Within DFT (r2SCAN), Sr2AlO3H (space group I4mm) (-1.5% biaxial strain in the (110) plane) is found to have a low-frequency dielectric constant of 10.8.
Within DFT (r2SCAN), CdIn2Te4 (space group I4/m) is found to have a cell volume per atom of 36.5 Å³/atom. Experimentally, CdIn2Te4 (I-4) has a volume of 34.10 Å³/atom (diffraction).